{"formula": "SiGe5N8", "sg": "I-4", "case": "+1.5% biaxial strain in the (001) plane", "xc": "DFT (PBEsol)", "strain component in the direction normal to (001) [%]": -1.698}
{"formula": "Ti2GeO2", "sg": "I-4m2", "xc": "DFT-LDA", "theoretical bandgap [eV]": 0.00}
{"formula": "hexagonal H7 Re1 Sr3", "sg": "P63/mmc", "case": "uniaxial ε_[0001] = +3%, ε⊥ = 0", "xc": "HSE06@PBE", "theoretical bandgap [eV]": 1.65}
{"formula": "orthorhombic As1 Ga4 P3", "sg": "Amm2", "xc": "GFN1-xTB (tight binding)", "remark": "without LO-TO splitting", "highest optical phonon frequency at Γ [cm-1]": 311}
{"formula": "orthorhombic Hf3 O8 Si1", "sg": "Immm", "case": "uniaxial strain ε = +1.6% along [010]", "xc": "HSE06@PBE", "theoretical Eg (direct) [eV]": 4.648}
{"formula": "monoclinic Al4 Cu1 Ru1", "sg": "P21/m", "case": "uniaxial strain ε = +1.5% along [001]", "xc": "DFT (PBEsol)", "unit-cell edge length a [Å]": 4.105, "unit-cell parameter b [Å]": 5.588, "lattice parameter c [Å]": 8.402, "crystallographic density Dx [g/cc]": 4.706, "average distance from each atom to its closest neighbor [Å]": 2.487, "shortest Al–neighbor distance in the first coordination shell [Å]": 2.481}
{"formula": "rhombohedral Hg1 Pb1 Se1 Te1", "sg": "R3m", "case": "at p = 2 GPa", "xc": "DFT (PBEsol)", "N(E) within ~0.2 eV of EF [states/eV per atom]": 0.274, "average electron speed at the Fermi level [10⁵ m/s]": 6.327}
{"formula": "orthorhombic Al2 Cu4 Nb1 Ti1", "sg": "Pmm2", "xc": "PET-OMat-S (machine-learned potential)", "bulk modulus B [GPa]": 126}
{"formula": "tetragonal C1 Hf2 N1", "sg": "P4/mmm", "xc": "MACE-MPA-0 (machine-learned potential)", "mean atomic volume [Å³ per atom]": 11.9}
{"formula": "monoclinic C1 Hf3 N2", "sg": "C2/m", "case": "C2/m site ordering, fraction of unlike pairs = 44%", "xc": "r2SCAN meta-GGA", "theoretical bandgap [eV]": 0.00}
{"formula": "Bi2Te3-type In2Te3", "sg": "R-3m", "xc": "DFT-LDA", "N(E) within ~0.2 eV of EF [states/eV per atom]": 0.281}
{"formula": "tetragonal Gd1 La1 O6 V2", "sg": "P4/mmm", "case": "at p = 4 GPa", "xc": "DFT (PBE)", "remark": "not the ground state; doubtful", "net spin moment [μB/atom]": 0.71}
{"formula": "monoclinic Nb1 Pt3 Se8", "sg": "P2/m", "xc": "r2SCAN+rVV10", "remark": "doubtful: it includes the strain energy of another functional's geometry", "heat of formation [eV per atom]": -0.49}
{"formula": "NaLiTa2O6", "sg": "R3", "xc": "MACE-MPA-0 (machine-learned potential)", "remark": "without LO-TO splitting", "highest optical phonon frequency at Γ [cm-1]": 792}
{"formula": "cubic cobalt", "sg": "Fm-3m", "xc": "AM05", "N(E) within ~0.2 eV of EF [states/eV per atom]": 1.140, "average electron speed at the Fermi level [10⁵ m/s]": 3.779, "spin polarization ratio near the Fermi energy [%]": -73.29, "largest atomic spin magnetic moment [μ_B]": 1.680, "observed": "Co (cubic close-packed (fcc), nanocrystalline, Fm-3m): ordered moment = 1.8 μB (film, 21.6 nm, for Co, 300 K, SQUID magnetometry)"}
{"formula": "WMoS4", "case": "sheet, +3% uniaxial strain in its plane, at right angles to a shortest lattice vector, other dimensions held", "xc": "DFT-LDA", "theoretical bandgap [eV]": 1.57}
{"formula": "tetragonal Co1 Nb4 Si1", "sg": "P4/mcc", "xc": "r2SCAN meta-GGA", "remark": "doubtful: it includes the strain energy of another functional's geometry", "heat of formation [eV per atom]": -0.34}
{"formula": "trigonal Al1 As1 In2 P2", "sg": "P3m1", "xc": "WC", "electron effective mass m* [m₀]": 0.04}
{"formula": "AlB3N4", "sg": "Pmm2", "case": "at 2 GPa", "xc": "GFN1-xTB (tight binding)", "electron effective mass m* [m₀]": 1.18}
{"formula": "monoclinic Mn1 N2 Sn1", "sg": "C2/m", "xc": "DFT (PBE)", "net spin moment [μB/atom]": 0.00}
{"formula": "Heusler AuCuZn2", "sg": "Fm-3m", "xc": "PET-MAD-S 1.6 (machine-learned potential)", "heat of formation [eV per atom]": -0.17}
{"formula": "γ-H2CdO2", "case": "uniaxial strain ε = -2% along [100]", "xc": "DFT (PBEsol)", "unit-cell edge length a [Å]": 6.445, "unit-cell parameter b [Å]": 10.10, "lattice parameter c [Å]": 3.429, "crystallographic density Dx [g/cc]": 4.978, "average distance from each atom to its closest neighbor [Å]": 1.249, "longest O–neighbour distance in the first coordination sphere [Å]": 1.014, "observed": "H2CdO2 (Cm): b = 10.223 Å (X-ray diffraction, on the paper's own axes); unstrained H2CdO2 (γ, monoclinic Im, Cm): density = 4.81 g/cm³ (powder, directly measured density, not X-ray)"}
{"formula": "tetragonal silver indium telluride", "sg": "I-42d", "xc": "MACE-MPA-0+D3(BJ) (machine-learned potential)", "remark": "without LO-TO splitting", "highest optical phonon frequency at Γ [cm-1]": 166, "observed": "highest zone-centre phonon = 168 cm⁻¹ (far-infrared reflectivity)"}
{"formula": "MoGeSi", "sg": "Cmcm", "xc": "DFT (PBE)", "unit-cell edge length a [Å]": 4.640, "unit-cell parameter b [Å]": 8.074, "lattice parameter c [Å]": 4.635, "crystallographic density Dx [g/cc]": 7.524, "average distance from each atom to its closest neighbor [Å]": 2.643, "shortest Mo–neighbor distance in the first coordination shell [Å]": 2.650}